compound & symmetry & case & theory & remark & result & lab value \\
\hline
Pb4SnSe5 & R-3m & - & HSE06 & - & calculated widest gap near the Fermi level 0.524 eV; calculated gap between filled and empty levels 0.524 eV & - \\
ordered CsNa1.5Li0.5As & Pm & neutral cesium monovacancy (VCs) (site 2 of 2), cell size N_atoms = 32 & HSE06 & - & calculated widest gap near the Fermi level 0.660 eV; calculated gap between filled and empty levels 0.126 eV; largest spin moment on one atom 0.220 μB & - \\
Be6Cd2Zn4Te11Br & P3m1 & well-separated dopants & r2SCAN0 & doubtful & calculated widest gap near the Fermi level 2.312 eV & - \\
chalcopyrite zinc silicon phosphide & - & zinc-site sodium (NaZn), 1 out of 8 & WC & - & calculated widest gap near the Fermi level 0.949 eV; calculated gap between filled and empty levels 0.000 eV & undoped ZnSiP2 (I-42d): band gap 2.07 eV (experimental pseudodirect gap quoted from Landolt-Börnstein) \\
chalcopyrite copper gallium telluride & - & gallium-site platinum (PtGa), 1 out of 8 & HSE06 & - & calculated widest gap near the Fermi level 0.689 eV; calculated gap between filled and empty levels 0.000 eV & undoped CuGaTe2 (chalcopyrite, I-42d): band gap 1.24 eV (direct) \\
CsNa2TaS4 & I-42m & - & PBEsol & - & calculated widest gap near the Fermi level 2.530 eV; calculated gap between filled and empty levels 2.530 eV & - \\
ScIn2CrO6 & R3 & indium-site gallium (GaIn) (site 2 of 2), 1 out of 8 & PBEsol & - & calculated widest gap near the Fermi level 0.796 eV; calculated gap between filled and empty levels 0.796 eV & - \\
ordered MgSiP1.5As0.5 & C2 & phosphorus-site antimony (SbP) (site 2 of 2), 1 out of 12 & AM05 & - & calculated widest gap near the Fermi level 1.151 eV; calculated gap between filled and empty levels 1.151 eV & - \\
Ga3Al4P4As3 & R3m & phosphorus-site antimony (SbP) (site 2 of 4), 1 out of 12 & HSE06 & - & calculated widest gap near the Fermi level 1.968 eV; calculated gap between filled and empty levels 1.968 eV & - \\
α-MnMoO4 & C2/m & Ga substituting for Mn (site 2 of 2), 1 in 4 & HSE06 & not the ground state; doubtful & calculated widest gap near the Fermi level 2.051 eV; calculated gap between filled and empty levels 0.379 eV; net spin moment of the cell 14 μB; largest spin moment on one atom 4.530 μB & - \\
ordered Cs0.5Rb0.5Br0.5I0.5 & P4/mmm & - & r2SCAN & - & calculated widest gap near the Fermi level 4.424 eV; calculated gap between filled and empty levels 4.424 eV & - \\
tetragonal zircon BiVO4 & I41/amd & - & TPSSh & - & calculated widest gap near the Fermi level 3.367 eV; calculated gap between filled and empty levels 3.367 eV & - \\
MgCd2Zn4Te7 & R3m & neutral oxygen interstitial (O(i)), cell size N_atoms = 42 & PBEsol & - & calculated widest gap near the Fermi level 0.894 eV; calculated gap between filled and empty levels 0.894 eV & - \\
Cd6S2Se3Te & P3m1 & - & PBE0-1/3 & - & calculated widest gap near the Fermi level 1.938 eV; calculated gap between filled and empty levels 1.938 eV & - \\
cubic spinel cadmium indate & - & indium-site cobalt (CoIn), Co doping level: 12.5% & GW (G₀W₀@HSE06) & - & calculated widest gap near the Fermi level 2.525 eV; calculated gap between filled and empty levels 2.525 eV & - \\
ordered GaTe0.125Se0.5S0.375 & P3m1 & gallium-site lead (PbGa) (site 1 of 8), 1 out of 24 & rVV10 & doubtful & calculated widest gap near the Fermi level 0.229 eV & - \\
ordered GaP0.4As0.4Sb0.2 & C2 & - & N12-SX & - & calculated widest gap near the Fermi level 1.787 eV; calculated gap between filled and empty levels 1.787 eV & - \\
YSc4CuS8 & R3m & P substituting for S (next to 1 Cu and 3 Sc), 1 in 16 & HSE06 & - & calculated widest gap near the Fermi level 1.564 eV; calculated gap between filled and empty levels 0.000 eV & - \\
α-beryllium oxide & - & beryllium-site nickel (NiBe), 1 out of 36 & HSE06 & doubtful: the run may have ended in a false, metastable or unconverged electronic or spin state & calculated widest gap near the Fermi level 3.050 eV & undoped BeO (wurtzite, P63mc): band gap 10.6 eV \\
ordered W0.5Mo0.5S1.25Te0.75 & Pm & tellurium-site bismuth (BiTe) (site 1 of 3), 1 out of 6 & r2SCAN+D3(BJ)-ATM & - & calculated widest gap near the Fermi level 0.491 eV; calculated gap between filled and empty levels 0.000 eV & - \\
4H-SiC & P63mc & - & HSE06 & - & calculated widest gap near the Fermi level 3.140 eV; calculated gap between filled and empty levels 3.140 eV & band gap 3.2 eV (4H, scanning tunnelling spectroscopy) \\
Ga3Al3P4As2 & P-4m2 & neutral Cu interstitial, 24-atom cell & HSE06 & - & calculated widest gap near the Fermi level 1.199 eV; calculated gap between filled and empty levels 0.000 eV & - \\
CsRbAuP & Amm2 & neutral gold on the cesium site (AuCs), cell size N_atoms = 32 & r2SCAN & - & calculated widest gap near the Fermi level 1.047 eV; calculated gap between filled and empty levels 1.047 eV & - \\
powellite (calcium molybdate) & - & molybdenum-site gallium (GaMo), 1 out of 4 & optB88-vdW & - & calculated widest gap near the Fermi level 2.680 eV; calculated gap between filled and empty levels 0.000 eV & undoped CaMoO4 (I41/a): band gap 3.87 eV (powder, optical band gap) \\